Within r2SCAN+rVV10, SnTe (Pnma) is found to have an energy above hull of 13 meV/atom, a cohesive energy of 3.26 eV/atom, a density of 6.35 g/cm³ and a formation energy with spin-orbit coupling of -0.258 eV/atom. When SnTe (Fm-3m) is measured, the cohesive energy is 568 kJ/mol (heats of formation) and the formation enthalpy is -60.6 kJ/mol, or -0.314 eV per atom (give or take 0.043, at 298 K, by mass spectrometry of the vapour). When SnTe (cubic, Fm-3m) is measured, the density is 6.472 g/cm³ (single crystal, 80 K).
V2MgAg2BaO8 (#147) was studied in r2SCAN with HSE06 band edges, where its n type limit below conduction band equals 2.29 eV.
N on O's site in SrAl2GeO6 (C2/c) (site 8f at 0.14 0.21 0.7, in the growth that favours it most) was studied in r2SCAN with HSE06 band edges, where its formation energy with Fermi level at valence band top (charge +1) equals 2.12 eV, its formation energy with Fermi level at valence band top (charge 0) equals 3.27 eV and its formation energy with Fermi level at valence band top (charge -1) equals 6.03 eV.
Within r2SCAN, the N_O–H_i pair in cubic scandia (remark: N_O–H_i(+5) may not be converged) is found to have a transition level above valence band (+5/+3) of 0.29 eV.
The (101) surface plane of AlInCu2Se4 (#82) (top layer Se, then In, Se and Al and, on the other side, top layer Cu, then Se) was studied in r2SCAN, where its mean surface energy equals 0.43 J/m² and its mean tensile surface stress averaged over directions equals 0.1 N/m.
Within HSE06, a randomly mixed alloy of Ni2Si0.375Ge0.625O4 (#227) is found to have a calculated band gap of 4.3 eV.
Within r2SCAN+rVV10, AgAu2GeS4 (I222) is found to have a layer spacing in the crystal of 4.33 Å and a shortest contact between layers of 3.28 Å.
The (011) surface plane of CuY2Ge6 (#38) (top layer Ge, then Y, Ge and Ge) was studied in r2SCAN, where its work function equals 4.0 eV.